According to r2SCAN+D3, Co2FeSi (space group Fm-3m) has a spin moment of cobalt of 1.53 μ_B and a spin moment of iron of 3.09 μ_B. Measurements on Co2FeSi (Fm-3m) find an ordered moment of 1.2 μB (L2_1 full Heusler, for Co, 300 K, XMCD at L2) and an ordered moment of 2.6 μB (L2_1 full Heusler, for Fe, 300 K, XMCD at L2).
According to r2SCAN+rVV10 with independent particles and HSE06's gap, chalcopyrite As₂SnZn (geometry optimized at the r²SCAN+rVV10 level) has an electronic dielectric constant of 12.4. When it is measured, the electronic permittivity is 13 (in the basal plane).
According to B3LYP, Sr4V2O4(Se2O5)(SeO3)4 (space group Fdd2) has a calculated min. direct gap of 4.46 eV. Experiment gives it a band gap of 2.66 eV (powder, UV-vis diffuse reflectance).
At the r²SCAN level, pyrite CoS₂ shows a formation enthalpy of -0.46 eV atom⁻¹. In experiments on it, the formation enthalpy is -33.5 kcal/mol (298 K).
At the B3LYP level, aragonite-type CO₃Sr shows an isotropic shear modulus of 30.1 GPa, a polycrystalline elastic modulus E of 77.2 GPa, a ν_iso of 0.281, a second-order elastic constant C11 of 75.3 GPa, a second-order elastic constant C12 of 30.0 GPa and a second-order elastic constant C13 of 37.9 GPa. In experiments on CO3Sr (Pnma), the shear modulus is 31 GPa (Brillouin scattering).
At the r²SCAN level, nantokite (ClCu) (remark: of the electrons alone, at long wavelengths) shows a RI of 2.12 and a Δn of 0.000. Experimentally, it has a refractive index of 1.973 (at 589 nm).
According to HSE, cubic GaHfPd₂ (space group Fm3̄m) has a net magnetic moment μ of 0.06 μB per atom.
At the HSE06+D3 level, orthorhombic ClFeO (space group Pmmn) shows a calculated bandgap energy of 3.23 eV. Experimentally, ClFeO (Pmmn) has a band gap of 1.9 eV.
According to GGA-PBE, hexagonal Laves phase LaOs₂ has an a-axis length of 5.375 Å and a unit-cell parameter c of 9.292 Å. In experiments on it, a = 5.419, c = 9.083 Å (MgZn2 type (C14)).
At the optB86b-vdW level, tetragonal AsFe₂ (space group P4/nmm) (remark: in its own antiferromagnetic order) shows a net magnetic moment μ of 0.00 μB per atom.
According to r2SCAN+D4, rock salt EuSe has an isotropic shear modulus of 35.0 GPa, a polycrystalline elastic modulus E of 84.3 GPa, a ν_iso of 0.206, a second-order elastic constant C11 of 126 GPa, a second-order elastic constant C12 of 8.6 GPa and a second-order elastic constant C13 of 8.6 GPa. As measured, EuSe (Fm-3m) has a C11 of 116 GPa (cubic, 77 K) and a C12 of 12 GPa (cubic, 77 K).
According to PBE0, monoclinic CdP₄ (space group P2₁/c) has a calculated min. direct gap of 1.85 eV. In experiments on it, the band gap is 0.91 eV.
At the r²SCAN level, NaClO3 (space group P213) shows an εs of 5.1. Experimentally, it has a static permittivity of 5.28 (298 K, at 1 kHz).
At the r2SCAN+rVV10 level, cubic O₈W₂Zr (space group P2₁3) shows a second-order elastic constant C33 of 156 GPa, a second-order elastic constant C44 of 25.8 GPa and a second-order elastic constant C66 of 25.8 GPa. Experimentally, it has a C44 of 27.4 GPa (alpha, cubic, 300 K, resonant ultrasound).
At the r2SCAN0 level, YAG (Y3Al5O12) (space group Ia-3d) (remark: without LO-TO splitting) shows a highest phonon wavenumber at q = 0 (without LO–TO splitting) of 892 cm⁻¹. As measured, Y3Al5O12 (Ia-3d) has a highest zone-centre phonon of 857 cm⁻¹ (garnet, powder, 300 K, Raman spectroscopy).
According to LAK, Cs2SnI6 (space group Fm-3m) (remark: without LO-TO splitting) has a highest phonon wavenumber at q = 0 (without LO–TO splitting) of 153 cm⁻¹.
According to GGA-PBE, marcasite FeTe₂ (space group Pnnm) has an a-axis length of 5.255 Å, a b-axis length of 6.254 Å and a unit-cell parameter c of 3.893 Å. Experiment gives it a = 5.26 Å (ε, oP6, on the paper's own axes).
According to r2SCAN+D4, CaGeO₃ perovskite (space group Pnma) has an isotropic shear modulus of 118 GPa, a polycrystalline elastic modulus E of 297 GPa, a ν_iso of 0.256, a second-order elastic constant C11 of 346 GPa, a second-order elastic constant C12 of 129 GPa and a second-order elastic constant C13 of 116 GPa. In experiments on CaGeO3 (Pnma), the shear modulus is 109 GPa (perovskite, isotropic aggregate).
According to RPBE, monoclinic B₄C (space group Cm) has an εs of 8.2. Experimentally, B4C (rhombohedral, R-3m) has a static permittivity of 10.
At the GGA-PBEsol level, orthorhombic O₁₈Se₅Sr₂V₃ (space group Pnma) (remark: in its own antiferromagnetic order) shows a net magnetic moment μ of 0.00 μB per atom.
According to optB86b-vdW, B1 OSr has a bulk modulus K of 92 GPa. In the lab, it shows a bulk modulus of 88 GPa (ultrasonic pulse-echo).
According to DFT-LDA, MnP-type AsCr has a spin moment of chromium of 0.35 μ_B and a spin moment of arsenic of 0.01 μ_B. When it is measured, the ordered moment is 1.7 μB (MnP type, for Cr).
According to HSE, Y2Mo4O15 (space group P21/c) (on the r2SCAN structure) has a calculated min. direct gap of 4.86 eV.
At the HISS level, tetragonal TlS (space group I4/mcm) (on the r2SCAN+rVV10 structure) shows a calculated min. direct gap of 1.69 eV. Experimentally, TlS (α-NaFeO2 type, R-3m) has an optical gap of 1.0 eV (normal conditions, approximate, optical absorption).
At the r²SCAN level, B11 TiAg (space group P4/nmm) shows an a-axis length of 2.898 Å and a unit-cell parameter c of 8.160 Å. In experiments on it, a = 4.11 Å (tP4).
According to DFT-LDA, antifluorite Na₂Te has a V/N of 30.0 Å³/atom. As measured, it has a volume of 32.60 Å³/atom (diffraction).
According to PBE0, CrBr3 (space group R-3) (remark: without LO-TO splitting) has a highest phonon wavenumber at q = 0 (without LO–TO splitting) of 313 cm⁻¹. Measurements on it find a highest zone-centre phonon of 278 cm⁻¹ (rhombohedral BiI3 type, single crystal, Raman spectroscopy).
According to HSE06+D3, tetragonal NdTe₂ (space group P4/nmm) has an a-axis length of 4.399 Å and a unit-cell parameter c of 8.949 Å. Measurements on it find a = 4.413, c = 9.026 Å (diffraction).
According to vdW-DF3-opt2, L12 AlNi₃ has a bulk modulus K of 192 GPa. Experiment gives AlNi3 (Pm-3m) a bulk modulus of 174 GPa.
At the r²SCAN level, β-CSi (geometry optimized at the r²SCAN+rVV10 level) (remark: of the electrons alone, at long wavelengths) shows a RI of 2.55 and a Δn of 0.000. Experimentally, it has a refractive index of 2.6525 (cubic, at 589 nm, 300 K, high purity, defect free). Experimentally, CSi (phase not stated) has a size of the birefringence of 0.043 (single crystal, at 589 nm).
According to LAK, tetragonal HoO₄P (space group I4₁/amd) has a second-order elastic constant C33 of 375 GPa, a second-order elastic constant C44 of 75.5 GPa and a second-order elastic constant C66 of 18.8 GPa.
According to GGA-PBEsol, BiSbTeSe2 (space group R3m) has an a-axis length of 4.157 Å and a unit-cell parameter c of 29.015 Å. Measurements on BiSbTeSe2 (R3m) find a = 4.16, c = 29.41 Å (powder XRD of crushed crystals).